Calculated properties

crystal, space group, system, experiment, method, result
PtAu, P3m1, -, -, r2SCAN meta-GGA, volume per atom 16.4 A^3/atom
AlHfTaO6, C2/m, -, -, DFT (PBE), enthalpy of formation -3.02 eV/atom
Li3Mg4Al3O10, "C2/m, no. 12", -, -, HSE06 hybrid DFT, theoretical bandgap 7.55 eV
CsInSe2, "Immm, no. 71", -, -, r2SCAN+rVV10, volume per atom 34.4 A^3/atom
Cs2InGaCl6, "Fm-3m, no. 225", -, -, r2SCAN+rVV10, volume per atom 30.3 A^3/atom
SrCaFe2O6, "Pmn2_1, no. 31", -, -, r2SCAN meta-GGA, density 5.11 g cm⁻³; signed distance to the hull of all other phases (positive above) 15 meV/atom; cohesive energy (E_coh) 5.29 eV/atom; D(E_F) 0.02 per eV per atom
RbCrCl3, "Cmcm, no. 63", -, -, HSE06 hybrid DFT, enthalpy of formation -1.74 eV/atom
MgCd(CO3)2, P-31c, -, MgCd(CO3)2 (R-3): volume = 10.30 Å³/atom (diffraction), r2SCAN meta-GGA, volume per atom 10.4 A^3/atom
gadolinium dicarbide, "P4_2/mnm, no. 136", -, -, DFT (PBE), total magnetic moment per atom 0.00 μB/atom
potassium nickel trichloride, "R-3, no. 148", -, -, r2SCAN meta-GGA, "max. atomic moment 1.63 μB; saturation magnetization 0.19 T; lowest energy among non-FM spin configurations, referenced to FM -0.1 meV per magnetic atom"
Na2CuP, P63/mmc, -, Na2CuP (Cmcm): volume = 20.05 Å³/atom (diffraction), r2SCAN meta-GGA, volume per atom 18.1 A^3/atom
Sc2ZnGa, "P4/mmm, no. 123", -, -, the RPA on formation and cohesion (on PBEsol's orbitals), ACFDT-RPA formation energy -0.51 eV/atom; RPA atomization energy per atom 3.26 eV/atom
ScVNi2Sb2, "R3m, no. 160", -, -, r2SCAN meta-GGA, total magnetic moment per atom 0.00 μB/atom
barium lutetium tantalate, "Fm-3m, no. 225", compare: mixture, -, PBE against the same mixture, ΔE_PBE vs. competing-phase mixture -64 meV/atom
Ra3BaCo4O12, "Cm, no. 8", -, -, r2SCAN+U, volume per atom 13.3 A^3/atom
ReS2Br8, "C2/m, no. 12", -, -, r2SCAN+rVV10, max. atomic moment 1.52 μB; saturation magnetization 0.11 T